## hexagonal strontium nickelate (SrNiO3) [P63mc, no. 186], biaxial ε_∥ = -0.75%, (11-20) plane
HSE06 results
lattice constant a: 5.379 Å
lattice constant c: 4.742 Å
density: 5.403 g/cm³
mean distance to the nearest neighbour: 2.003 Å
shortest distance from O to its first shell of neighbours: 1.842 Å
longest distance from O to its first shell of neighbours: 1.855 Å

## RbV2S2O [P4/mmm]
r2SCAN+D3(BJ)-ATM results
volume: 19 Å³/atom

## rhombohedral Ag2Cu5 [R-3m, no. 166]
BEEF-vdW results
density of states within about 0.2 eV of the Fermi level: 0.281 states/eV per atom

## monoclinic Al5Co2IrNi2 [P2/m, no. 10]
PBEsol results
formation energy: -0.7 eV/atom

## chalcopyrite CuGaTe2 [I-42d], +3% uniaxial strain along [100]
LDA results
calculated band gap: 0.3 eV
experimental value: unstrained CuGaTe2 (chalcopyrite, I-42d): band gap = 1.23 eV

## tetragonal Al2BaO6Sn [P4/mmm, no. 123], at 12 GPa
revTPSS results
volume: 10 Å³/atom

## rhombohedral Al13P2 [R-3m, no. 166]
r2SCAN-L results
remark: doubtful: it includes the strain energy of another functional's geometry
formation energy: 0.1 eV/atom

## USeAs [P4/nmm]
r2SCAN results
volume: 23 Å³/atom
experimental value: volume = 22.11 Å³/atom (diffraction)

## trigonal Al4Ga4Se7Te [P3m1, no. 156], (0001) in-plane biaxial strain of +1.5%, no out-of-plane cell relaxation
rev-vdW-DF2 results
hole mass (harmonic mean over directions): 0.284 m_e
energy relative to the unstrained cell: 3.676 meV/atom
mean in-plane stress, positive in tension: 1.560 GPa

## orthorhombic AuRbTe2Zn [Cmme, no. 67], biaxial ε_∥ = +2.4%, (010) plane
PBEsol results
volume: 33 Å³/atom

## orthorhombic CCoCrFeY [Pmmm, no. 47], biaxial ε_∥ = -3%, (001) plane
HISS results
calculated band gap: 0.0 eV

## Sn3Zn3Se4Te2 [P3m1]
PET-OMAD-S (machine-learned potential) results
volume: 31 Å³/atom

## orthorhombic CCr2N [Pmma, no. 51]
PET-OMat-S (machine-learned potential) results
energy relative to the P-6m2 order: 2.386 meV/atom

## cubic AlPt7 [Fm-3m, no. 225], at 4 GPa
HSE06 results
volume: 15 Å³/atom

## rhombohedral Ca3Pd8Pt [R-3m, no. 166]
TM results
formation energy: -0.5 eV/atom

## monoclinic InLuSr2Te4 [P2/m, no. 10]
mBEEF results
volume: 35 Å³/atom

## triclinic C10H6I2N2O4 [P-1, no. 2]
rVV10 results
formation energy: -0.3 eV/atom

## orthorhombic C4H6I2N2Zn [Cmcm, no. 63], at 8 GPa
vdW-DF3-opt2 results
volume: 12 Å³/atom
experimental value: C4H6I2N2Zn (Cmcm) at ambient pressure: volume = 17.37 Å³/atom (220 K, diffraction)

## monoclinic AsBi2Se2 [C2/m, no. 12], fixed Sb2AsSe2 cell
optB88-vdW results
density of states within about 0.2 eV of the Fermi level: 0.075 states/eV per atom

## Ca3YPt4 [I4/mmm]
r2SCAN results
formation energy: -1.0 eV/atom

## tetragonal Ca3Cr2O7 [I4/mmm, no. 139]
CHGNet 0.3.0 (machine-learned potential) results
remark: not the ground state
shear modulus (Hill average): 39.64 GPa
Young's modulus (Hill average): 107.3 GPa
elastic constant C11: 146.6 GPa
elastic constant C12: 95.99 GPa
elastic constant C13: 112.8 GPa
elastic constant C33: 181.1 GPa

## tetragonal Ag4Mo [I4/m, no. 87]
MACE-MPA-0 (machine-learned potential) results
shear modulus (Hill average): 36.15 GPa
Young's modulus (Hill average): 96.85 GPa
elastic constant C11: 135.9 GPa
elastic constant C12: 75.56 GPa
elastic constant C13: 87.42 GPa
elastic constant C33: 133.9 GPa

## monoclinic C3Hf2V2 [C2/m, no. 12]
MACE-MPA-0 (machine-learned potential) results
formation energy: -0.8 eV/atom

## monoclinic Cu7Ni3 [Cm, no. 8]
HSE06 results
calculated band gap: 0.0 eV

## Mg2PbHg2Te5 [R3m]
r2SCAN0 results
calculated smallest direct gap: 1.576 eV

## tetragonal AlSc12Sn3 [P4/mmm, no. 123]
r2SCAN results
density of states within about 0.4 eV of the Fermi level: 1.487 states/eV per atom

## NiAs-type IrSn [P63/mmc, no. 194], at 12 GPa
LDA results
calculated band gap: 0.0 eV

## monoclinic C2H6Mg [P21/c, no. 14], fixed C2H6Zn cell
G0W0+BSE results
binding energy of the lowest direct exciton: 0.689 eV
refractive index at 589 nm with excitons: 1.851

## tetragonal AlCuHf4 [P4/mmm, no. 123]
r2SCAN results
formation energy: -0.2 eV/atom

## trigonal ordered Ta0.5Nb0.5S2 [P-3m1, no. 164], (0001) in-plane biaxial strain of +2%, no out-of-plane cell relaxation
HSE06+D3(BJ) results
density of states within about 0.4 eV of the Fermi level: 0.589 states/eV per atom
energy relative to the unstrained cell: 12.19 meV/atom
mean in-plane stress, positive in tension: 5.412 GPa

## tetragonal HgSc2Zr [P4/mmm, no. 123], fixed MgSc2Zr cell
r2SCAN results
density of states within about 0.2 eV of the Fermi level: 1.041 states/eV per atom
mean Fermi velocity: 2.501 10⁵ m/s

## cubic AgAlCoTa [F-43m, no. 216], fixed TaRuAgAl cell
PBEsol results
largest spin moment on one atom: 0.000 μB